Simulation summary

At the LDA level, trigonal AgAlS₂ [P3m1] ((112̄0)-plane biaxial strain: +1.5%) shows a calculated lowest direct band-gap energy E_dir of 1.679 eV. In the lab, unstrained AgAlS2 (I-42d) shows a band gap of 3.13 eV (single crystal, room-temperature gap).
According to HSE06, tetragonal Sc₂ZnGeN₄ [I4̄] (under biaxial strain of +2.4% in the (110) plane, other dimensions fixed) has a calculated lowest direct band-gap energy E_dir of 4.025 eV.
According to PBEsol, monoclinic Ag₃P₁₁ [Cm] has a calculated lowest direct band-gap energy E_dir of 1.104 eV.
At the RS-DDH level, trigonal TiSi₄C₅ [P3m1] shows a calculated lowest direct band-gap energy E_dir of 2.230 eV.
At the HSE06 level, hexagonal YNbN₂ [P6₃/mmc] shows a calculated lowest direct band-gap energy E_dir of 0.738 eV, a VRH shear modulus G of 177.7 GPa, a VRH-averaged elastic modulus E of 433.1 GPa, an elastic stiffness constant C11 of 477.0 GPa, an elastic stiffness constant C12 of 145.8 GPa and an elastic stiffness constant C13 of 129.2 GPa.
According to r2SCAN, orthorhombic Ga₂BP₃ [Imm2] (lattice parameters set to Al₂BP₃ values) has a calculated lowest direct band-gap energy E_dir of 1.480 eV.
According to LDA, pyrochlore Sc₂Si₂O₇ [Fd3̄m] has a calculated lowest direct band-gap energy E_dir of 3.771 eV.
At the HSE06 level, orthorhombic HfTiGe₂O₈ [Cmm2] (lattice parameters set to HfSnGe₂O₈ values) shows a calculated lowest direct band-gap energy E_dir of 3.449 eV.
According to HSE03, trigonal BiSeCl [P3m1] has a calculated lowest direct band-gap energy E_dir of 1.893 eV.
According to MN12-SX, monoclinic KTlTeSe₄ [Cm] ((001)-plane biaxial strain: +0.8%) has a calculated lowest direct band-gap energy E_dir of 1.697 eV.
According to vdW-DF-cx, rhombohedral Sr₃VPO₈ [R3m] (external pressure of 5 GPa) has a calculated lowest direct band-gap energy E_dir of 3.847 eV.
According to HSE06, orthorhombic CsCa₂TaO₅ [Immm] (lattice parameters set to RbCa₂TaO₅ values) has a calculated lowest direct band-gap energy E_dir of 4.938 eV.
At the HSE06 level, SrCa5Te6 [C2/m] shows a calculated lowest direct band-gap energy E_dir of 3.074 eV and a hole effective mass mh* harmonically averaged over directions of 0.334 m_e.
At the r2SCANh level, CaHgCl2 [R-3m] shows a calculated lowest direct band-gap energy E_dir of 4.189 eV.
At the SCAN level, orthorhombic Ga₅AlP₄Sb₂ [Pmm2] shows a calculated lowest direct band-gap energy E_dir of 0.583 eV.
According to r2SCAN, GeSi2 [I41/amd] (at 1.5 GPa) has a calculated lowest direct band-gap energy E_dir of 0.635 eV.
At the WC level, rock-salt NaCl [Fm-3m] (+2.4% biaxial strain in the (110) plane, other dimensions held) shows a calculated lowest direct band-gap energy E_dir of 4.839 eV. Experiment gives unstrained NaCl (Fm-3m) a band gap of 8.6 eV (298 K).
According to HISS, rhombohedral Cd₅SeTe₄ [R3m] has a calculated lowest direct band-gap energy E_dir of 1.556 eV and a hole effective mass mh* harmonically averaged over directions of 0.264 m_e. In experiments on Cd5SeTe4 (alloy, F-43m), the band gap is 1.43 eV (photoluminescence).
At the SCAN level, delafossite CuGaO2 [R-3m] (-0.5% biaxial strain in the (10-10) plane) shows a calculated lowest direct band-gap energy E_dir of 2.218 eV. In experiments on CuGaO2 (Pna21), the optical gap is 1.47 eV (at an unstated temperature, by diffuse reflectance, on a powder).
According to HSE06+D3, trigonal Mg₂Al₂S₃Te₂ [P3̄m1] (under biaxial strain of -2.4% in the (0001) plane, other dimensions fixed) has a calculated lowest direct band-gap energy E_dir of 3.726 eV, a ΔE vs. the undeformed cell of 11.08 meV/atom and an avg. in-plane stress (+ = tension) of -3.195 GPa.
According to DSH, trigonal In₂GaAl₃N₆ [P31m] has a calculated lowest direct band-gap energy E_dir of 3.213 eV.
At the HSE06 level, gamma-CsPbI₃ (under biaxial strain of +1% in the (001) plane, other dimensions fixed) shows a calculated lowest direct band-gap energy E_dir of 3.303 eV, a ΔE vs. the undeformed cell of 0.682 meV/atom and an avg. in-plane stress (+ = tension) of 0.222 GPa.
According to HSE06, rhombohedral Mg₂LaNbO₆ [R3] has a calculated lowest direct band-gap energy E_dir of 5.274 eV.
According to r2SCANh, trigonal Cs₂PdF₆ [P3̄m1] (external pressure of 20 GPa) has a calculated lowest direct band-gap energy E_dir of 3.936 eV.
At the evGW@r2SCAN level, tetragonal SiBr₄ [I4̄2m] (external pressure of 1 GPa) shows a calculated lowest direct band-gap energy E_dir of 7.849 eV.
At the PBEsol level, monoclinic LiSr₂LaSe₄ [P2/m] shows a calculated lowest direct band-gap energy E_dir of 1.364 eV.
At the HISS+SOC level, trigonal LaScCu₂O₄ [P3̄m1] (lattice parameters set to YScCu₂O₄ values) shows a calculated lowest direct band-gap energy E_dir of 4.005 eV.
According to GLLB-SC, tetragonal ZnO [P4₂/mnm] (+2.4% [001] uniaxial strain) has a calculated lowest direct band-gap energy E_dir of 2.430 eV. When unstrained ZnO (P63mc) is measured, the band gap is 3.37 eV (300 K).
According to WC, BaMgPH [P63mc] (-3% biaxial strain in the (0001) plane) has a calculated lowest direct band-gap energy E_dir of 1.447 eV.
At the TASK level, cubic SrCaAuSb [F4̄3m] shows a calculated lowest direct band-gap energy E_dir of 1.294 eV.
At the HSE06 level, trigonal TlCdRhCl₆ [P312] ((101̄0)-plane biaxial strain: +1%) shows a calculated lowest direct band-gap energy E_dir of 3.421 eV, a ΔE vs. the undeformed cell of 0.510 meV/atom and an avg. in-plane stress (+ = tension) of 0.268 GPa.
According to WC, SnGe5N8 [F-43m] (+1.6% biaxial strain in the (001) plane) has a calculated lowest direct band-gap energy E_dir of 1.557 eV.